Simulation summary

crystal  symmetry  system  method  remark  result  measured
lanthanum scandium aluminum oxide (LaScAl₂O₆)  #44  -  DFT-PBEsol  -  lattice parameter a 5.291 Å; lattice parameter b 7.399 Å; unit cell dimension c 5.216 Å; volumetric mass density 5.429 g/cm3; average nearest-neighbor distance ⟨dNN⟩ 1.958 Å; shortest O–X distance (X in the first shell) 1.873 Å  -
Ni3Si  Pm-3m  +2% biaxial strain in the (001) plane  WC  doubtful  electronic DOS in a window of about ±0.2 eV centered on the Fermi energy 0.455 states/eV per atom  -
intermetallic AuCuSn₈  #21  ε_[010] = +1%, uniaxial  DFT-PBE  -  lattice parameter b 11.84 Å  -
CaGe₆N₈  #44  -  DFT-PBEsol  doubtful  electron band mass 0.75 m0  -
Ge3Si3N8  Pm  -2.25% uniaxial strain along [010], other dimensions held  PET-MAD-S 1.6 (machine-learned potential)  -  strain energy per atom 9.032 meV per atom; σ_uniaxial (tensile > 0) -11.63 GPa  -
sodium silver chloride (NaAgCl₂)  #166  -  HSE06@PBE  -  calculated Eg^dir 4.091 eV  -
barium strontium hafnium oxide (BaSrHf₂O₆)  #225  -  DFT-PBEsol  -  volumetric mass density 8.012 g/cm3; average nearest-neighbor distance ⟨dNN⟩ 2.234 Å  -
TiSn3S4Se4  C2/m  +1% biaxial strain in the (010) plane  DFT-r2SCAN  -  V/N 24.9 Å3/atom  -
SnTiS2Se2  P3m1  -1% biaxial strain in the (0001) plane  DFT (LDA)  -  V/N 20.7 Å3/atom  -
iridium cobalt silicide (IrCoSi₂)  #4  biaxially strained by +3.6% in the (001) plane, cell otherwise fixed  DFT-PBEsol  -  calculated band gap 0.00 eV  -
rubidium tin bromide (RbSnBr₃)  #221  -1% biaxial strain parallel to (111)  GW (G0W0@PBE)  -  calculated Eg^dir 1.192 eV  -
cobalt aluminum tin sulfide (Co₃AlSnS₂)  #166  -  DFT-PBE  doubtful: it includes the strain energy of another functional's geometry  ΔEf -0.29 eV per atom  -
rock salt GaP  -  -  DFT (LDA)  doubtful: it includes the strain energy of another functional's geometry  energy relative to zinc blende 349.4 meV per atom  -
tantalum niobium tungsten carbide (TaNb₂WC₄)  #160  -  PET-OMAD-S (machine-learned potential)  -  V/N 10.8 Å3/atom  -
HfIn3N4  Pm-3m  on the lattice of HfSc3N4  DFT-PBEsol  -  lowest zone-center optical phonon frequency (negative if imaginary) 128.3 cm^-1  -
ZrSiC2  P3m1  -  DFT-PBE  -  C33 321.5 GPa; C44 2.86 GPa; Poisson's ratio (Voigt–Reuss–Hill average) 0.405; hole effective mass (harmonic mean over directions) 1.060 m0  -
intermetallic Ru₃Al₄  #8  -  DFT-PBEsol  -  mean first-shell distance at the Ru site 2.706 Å  -
BiSbSTe₂  #160  -1.2% biaxial strain parallel to (0001)  PBE+D3(BJ)  doubtful  electron band mass 0.28 m0  -
PtSTe  #156  1.5 GPa  PBE+D3(BJ)  -  electronic DOS in a window of about ±0.2 eV centered on the Fermi energy 0.258 states/eV per atom; average Fermi velocity 4.969 10⁵ m/s  -
LuNbO4  Cmmm  -  DFT-r2SCAN  doubtful  hole effective mass (harmonic mean over directions) 2.573 m0  -
Hg₆Si₂O₇  -  sheet  DFT-PBE  -  ionization energy 5.58 eV  -
NiO  R-3m  -  TPSS  -  highest spin moment of any atom 1.414 μ_B  ordered moment 1.8 μB (NaCl type, rhombohedrally distorted, for Ni)
zinc lead oxide (ZnPb₃O₄)  #107  -  HSE06@PBE  -  calculated Eg^dir 3.164 eV  -
Ga4SbAs3  P-43m  -1.5% uniaxial strain along [110]  PET-OMAD-S (machine-learned potential)  -  V/N 23.9 Å3/atom  -
Cr₃PtAsP  #26  -  DFT-PBE  -  V/N 14.3 Å3/atom  -
zirconium tantalum cobalt silicide (Zr₂TaCo₂Si₃)  #36  +1.6% biaxial strain parallel to (001)  DFT-PBEsol  -  longest Zr bond length in the first coordination shell 3.385 Å; (001) out-of-plane strain -0.979 %  -
TiVO4  I-4m2  started as I-4m2  DFT-PBE  -  ΔEf -2.68 eV per atom  -
titanium vanadium silicide (TiVSi)  #160  3 GPa  DFT (LDA)  -  electronic DOS in a window of about ±0.4 eV centered on the Fermi energy 0.938 states/eV per atom  -
MoSe2  -  sheet  vdW-DF2  -  calculated band gap 1.14 eV  -
B1 PbSe  -  0.5 GPa  GFN1-xTB (tight binding)  -  V/N 25.9 Å3/atom  PbSe (Fm-3m) at ambient pressure: volume 28.71 Å³/atom (diffraction)
Sn2Si3Ge5  Imm2  +1.5% uniaxial strain along [010]  vdW-DF-cx  -  strain energy per atom 1.847 meV per atom; σ_uniaxial (tensile > 0) 1.619 GPa  -
YVCo3C  P6/mmm  -  DFT-PBE  -  V/N 12.4 Å3/atom  -